{"compound": "geversite (platinum diantimonide)", "observed": "formation enthalpy = -161 kJ/mol, or -0.556 eV per atom (at 298 K, by direct synthesis calorimetry)", "method": "PET-MAD-S 1.6 (machine-learned potential)", "formation energy [eV per atom]": -0.52}
{"compound": "Th2Si", "space_group": "I4/mcm", "method": "PET-MAD-S 1.6 (machine-learned potential)", "formation energy [eV per atom]": -0.56}
{"compound": "Al3B5As8", "space_group": "Pm", "method": "PBE+D3(BJ)", "formation energy [eV per atom]": 0.20}
{"compound": "TiMoRe2", "space_group": "Fm-3m", "method": "GGA-PBE", "formation energy [eV per atom]": -0.28}
{"compound": "Sb2Se", "space_group": "P4/nmm", "method": "PBE+D3", "formation energy [eV per atom]": 0.14}
{"compound": "HfMo3N4", "space_group": "P-3m1", "method": "SevenNet-0 (machine-learned potential)", "formation energy [eV per atom]": -0.70}
{"compound": "MgCo2O3", "space_group": "P3m1", "method": "GGA-PBEsol", "formation energy [eV per atom]": -1.26}
{"compound": "Y2GeSiO7", "space_group": "Cm", "method": "r2SCAN+rVV10", "formation energy [eV per atom]": -3.21}
{"compound": "ordered Ge0.25Si0.75C", "space_group": "Cm", "method": "r²SCAN", "formation energy [eV per atom]": 0.68}
{"compound": "Sr2CaMn2O7", "space_group": "Cmcm", "method": "PBE+U", "formation energy [eV per atom]": -2.61}
{"compound": "AgCu5Sn2", "space_group": "Pm", "method": "GGA-PBEsol", "formation energy [eV per atom]": 0.00}
{"compound": "SrFe2TiO6", "space_group": "R3", "method": "GGA-PBEsol", "formation energy [eV per atom]": -2.20}
{"compound": "GeSc2Te4", "space_group": "I-4m2", "method": "SevenNet-l3i5 (machine-learned potential)", "formation energy [eV per atom]": -0.82}
{"compound": "Ga4SbAs2P", "space_group": "P-42m", "method": "GGA-PBEsol", "formation energy [eV per atom]": -0.25}
{"compound": "ordered Cd0.5Hg0.5S", "space_group": "P3m1", "system": "ordered, space group P3m1, 17% unlike pairs", "method": "PET-MAD-S 1.6+D3(BJ) (machine-learned potential)", "formation energy [eV per atom]": -0.56}
{"compound": "lead zirconate titanate 50/50", "space_group": "R3m", "method": "GGA-PBEsol", "formation energy [eV per atom]": -2.49}
{"compound": "InBiF4", "space_group": "Cmmm", "method": "GGA-PBEsol", "formation energy [eV per atom]": -2.04}
{"compound": "ScIn2AlO6", "space_group": "R3", "method": "LDA", "formation energy [eV per atom]": -2.88}
{"compound": "Sr2SnTiO6", "space_group": "Pmm2", "method": "SevenNet-l3i5+D3(BJ) (machine-learned potential)", "formation energy [eV per atom]": -2.77}
{"compound": "PbSnSe2", "space_group": "R-3m", "method": "PET-OMat-S (machine-learned potential)", "formation energy [eV per atom]": -0.50}
{"compound": "ordered AlSb0.5As0.5", "space_group": "F-43m", "method": "PET-OMAD-S+D3(BJ) (machine-learned potential)", "formation energy [eV per atom]": -0.16}
{"compound": "Nb3Zn", "space_group": "Pmm2", "method": "GGA-PBEsol", "formation energy [eV per atom]": 0.13}
{"compound": "CdHgZn2S4", "space_group": "P3m1", "method": "GGA-PBEsol", "formation energy [eV per atom]": -0.59}
{"compound": "Lu5Ni2Cd4", "space_group": "Pbam", "method": "GGA-PBE", "formation energy [eV per atom]": -0.40}
{"compound": "FeAu7", "space_group": "Im-3m", "method": "r²SCAN", "formation energy [eV per atom]": 0.12}
{"compound": "Mg3Au", "space_group": "P63/mmc", "method": "LAK", "remark": "doubtful: it includes the strain energy of another functional's geometry", "formation energy [eV per atom]": -0.36}
{"compound": "MgSn2GeO4", "space_group": "Cm", "method": "MS2", "remark": "doubtful: it includes the strain energy of another functional's geometry", "formation energy [eV per atom]": -1.36}
{"compound": "Mn2NiCd", "space_group": "P4/mmm", "method": "GGA-PBE", "formation energy [eV per atom]": 0.12}
{"compound": "PrFe6Sn6", "space_group": "Cmcm", "method": "GGA-PBE", "formation energy [eV per atom]": -0.09}
{"compound": "rocksalt zirconium(IV) carbide", "observed": "formation enthalpy = -196.65 kJ/mol (298 K)", "method": "r²SCAN", "remark": "doubtful: it includes the strain energy of another functional's geometry", "formation energy [eV per atom]": -1.07}
{"compound": "Au2Al", "space_group": "P63/mmc", "observed": "Au2Al (γ): formation enthalpy = -104.7 kJ/mol", "method": "PBE+D4", "formation energy [eV per atom]": -0.28}
{"compound": "Pb3ZrTi2O9", "space_group": "Cm", "method": "GGA-PBE", "remark": "doubtful: it includes the strain energy of another functional's geometry", "formation energy [eV per atom]": -2.35}